CuIn$_{3}$Sb$_{2}$S$_{2}$ (#115) was studied in HSE12s (remark: doubtful), where its computed lowest direct bandgap equals 0.304 eV. Within HSE12, AlBP$_{2}$ (#156) (1.5 GPa) is found to have a computed lowest direct bandgap of 2.457 eV. Al$_{3}$NPAs (#44) (-0.5% uniaxial deformation along [010]) was studied in hybrid DFT (HSE06), where its computed lowest direct bandgap equals 1.198 eV. InScGe2O7 (C2) (on the lattice of YScGe2O7) was studied in DFT (PBEsol), where its computed lowest direct bandgap equals 2.713 eV. Within DFT-LDA, CsZnInF$_{6}$ (#149) is found to have a computed lowest direct bandgap of 4.141 eV. ZnCd$_{2}$C$_{3}$N$_{6}$ (#12) (16 GPa) was studied in rev-vdW-DF2, where its computed lowest direct bandgap equals 2.574 eV. Within DD-r2SCANH, 8H-SiC (-1.5% uniaxial deformation along [0001]) is found to have a computed lowest direct bandgap of 4.184 eV. As measured, unstrained SiC (3C, F-43m) has a smallest direct gap of 6.0 eV (298 K). Within hybrid DFT (HSE06), LiVPtZn (F-43m) (on the lattice of LiNbPtZn) is found to have a computed lowest direct bandgap of 0.744 eV. Hf$_{2}$N$_{2}$Te (#71) was studied in GLLB-SC, where its computed lowest direct bandgap equals 1.762 eV. Within MVS, LiNbPtZn (#216) is found to have a computed lowest direct bandgap of 0.881 eV. Within sX-LDA, CdI2-type HfSe$_{2}$ is found to have a computed lowest direct bandgap of 1.779 eV. Experiment gives it a smallest direct gap of 2.02 eV (1T, reflectivity). Within hybrid DFT (HSE06), BiCuSeO (#129) (6 GPa) is found to have a computed lowest direct bandgap of 1.742 eV.